Calculated properties

| Formula | Symmetry | Case | Functional | Remark | Result | expt. |
|---|---|---|---|---|---|---|
| CaPbSn₂Te₄ | No. 74 | Imma ordered phase, 62% dissimilar pairs | GGA-PBEsol | doubtful: the gap is so narrow that the bands may be inverted | electron effective mass m* 0.09 m0 | - |
| Sc₃GaAl₃N₇ | No. 160 | - | rSCAN | - | electron effective mass m* 0.48 m0 | - |
| hafnia | No. 137 | [110] axis strained uniaxially by +1.6% | r²SCAN | doubtful | hole conductivity effective mass (directional harmonic mean) 1.507 m0 | - |
| magnesium metasilicate | No. 61 | - | GGA-PBEsol | - | V/N 10.5 Å³ per atom | volume 10.42 Å³/atom (diffraction) |
| NbMoTe4 | Amm2 | - | OFR2 | - | electronic density of states near the Fermi level (within about 0.2 eV) 0.587 states/eV per atom | - |
| C₇H₁₁NO₄ | No. 4 | P = 1 GPa | vdW-DF3-opt1 | - | hole conductivity effective mass (directional harmonic mean) 3.268 m0 | - |
| ordered Hf₀.₇₅Zr₀.₂₅Fe | No. 123 | - | SevenNet-0 (machine-learned potential) | - | V/N 15.8 Å³ per atom | - |
| Au6In5 | C2/m | - | GGA-PBEsol | - | V/N 20.5 Å³ per atom | - |
| MgAgAlSe₃ | No. 8 | [010] axis strained uniaxially by -2% | GW (G0W0@HSE06) | - | theoretical electronic band gap 2.38 eV | - |
| Hf₈Cr | No. 139 | - | MS1 | doubtful: it includes the strain energy of another functional's geometry | enthalpy of formation 0.18 eV atom⁻¹ | - |
| NiAs-type IrSn | No. 194 | - | LAK | - | electronic density of states near the Fermi level (within about 0.2 eV) 0.375 states/eV per atom; mean Fermi speed 8.206 10⁵ m/s | - |
| Ti₅Ge₃O | No. 193 | - | LDA | - | theoretical electronic band gap 0.00 eV | - |
| TiAu₃ | No. 59 | - | MACE-MPA-0 (machine-learned potential) | - | shear modulus (VRH average) 45.12 GPa; modulus of elasticity (Hill average) 122.8 GPa; Poisson's ratio (Hill) 0.361; aggregate compressional wave velocity VP 3.678 km s⁻¹; polycrystalline shear wave velocity 1.716 km s⁻¹; θD from elastic constants 222.4 K | - |
| Pu₃Sn | No. 99 | - | GGA-PBEsol | - | theoretical density 15.03 g/cm^3; average nearest-neighbor distance ⟨dNN⟩ 3.166 Å; lattice parameter a 4.534 Å; length of lattice vector c 4.573 Å; average nearest-neighbor distance at the 12-coordinate Sn site 3.215 Å | - |
| Mo₃InO₉ | No. 183 | - | r²SCAN | - | magnetic moment per atom 0.08 μB per atom | - |
| ordered Hg₀.₄Zn₀.₆Se | No. 160 | - | Stillinger-Weber (force field) | - | shear modulus (VRH average) 24.03 GPa; modulus of elasticity (Hill average) 63.67 GPa; elastic stiffness c11 103.6 GPa; elastic stiffness c12 47.34 GPa; elastic stiffness c13 39.24 GPa; elastic stiffness c33 89.23 GPa | - |
| YAl₃B₂N₆ | No. 156 | P = 10 GPa | r²SCAN | - | lattice parameter a 2.988 Å; length of lattice vector c 14.81 Å; theoretical density 3.996 g/cm^3; average nearest-neighbor distance ⟨dNN⟩ 1.732 Å; average nearest-neighbor distance at the 4-coordinate Y site 2.115 Å | - |
| MgCd₂Hg₂Te₅ | No. 119 | [001] axis strained uniaxially by -2% | r²SCAN | - | theoretical electronic band gap 0.64 eV | - |
| Sr₃PbTi₂O₉ | No. 164 | - | HSE | - | theoretical electronic band gap 3.80 eV | - |
| Ba3Au2Zn2P4 | P-3m1 | -3% biaxial strain in the (0001) plane | r²SCAN | - | V/N 23.5 Å³ per atom | - |
| Mn3Si | Pm-3n | - | GGA-PBEsol | - | lowest zone-center optical phonon frequency (negative if imaginary) 171.8 cm-1 | - |
| beta-acetonitrile (MeCN) | No. 36 | P = 2 GPa | PBEsol+D3(BJ) | - | V/N 8.0 Å³ per atom | C2H3N (Cmc21) at ambient pressure: volume 10.74 Å³/atom (206 K, diffraction) |
| GePb₈C₃ | No. 156 | - | r²SCAN | - | V/N 26.4 Å³ per atom | - |
| Na₂SnI₄ | No. 65 | - | GGA-PBEsol | - | shear modulus (VRH average) 6.63 GPa; modulus of elasticity (Hill average) 16.65 GPa; Poisson's ratio (Hill) 0.256; aggregate compressional wave velocity VP 2.171 km s⁻¹; polycrystalline shear wave velocity 1.243 km s⁻¹ | - |
| Co₇Al₂ | No. 164 | FM ordering | RPA@PBEsol | doubtful: it includes the strain energy of another functional's geometry | enthalpy of formation -0.14 eV atom⁻¹ | - |
| AlB₄NP₄ | No. 160 | - | GFN1-xTB (tight binding) | - | electronic density of states near the Fermi level (within about 0.2 eV) 0.098 states/eV per atom | - |
| BaNbB₄ | No. 191 | in the unit cell of CaNbB₄ | GGA-PBEsol | - | bulk elastic modulus 275 GPa | - |
| Co₆NiTa₂V₂ | No. 156 | - | MACE-MPA-0 (machine-learned potential) | - | elastic stiffness c44 45.82 GPa; Poisson's ratio (Hill) 0.355; aggregate compressional wave velocity VP 5.399 km s⁻¹; polycrystalline shear wave velocity 2.563 km s⁻¹; θD from elastic constants 368.4 K | - |
| CrNi₅ | No. 65 | - | LDA | doubtful | enthalpy of formation -0.02 eV atom⁻¹ | - |
| Rb₃FeH₆ | No. 225 | - | MACE-MPA-0 (machine-learned potential) | - | enthalpy of formation -0.17 eV atom⁻¹ | - |
| LaCo₂SiN | No. 63 | - | r²SCAN | - | enthalpy of formation -0.71 eV atom⁻¹ | - |
| CdHg4Se5 | I-4 | -4.5% biaxial strain in the (001) plane, other dimensions held | r²SCAN | - | average nearest-neighbor distance ⟨dNN⟩ 2.590 Å; shortest Se–X distance (X in the first shell) 2.580 Å; largest Se–ligand distance in the first coordination shell 2.604 Å | - |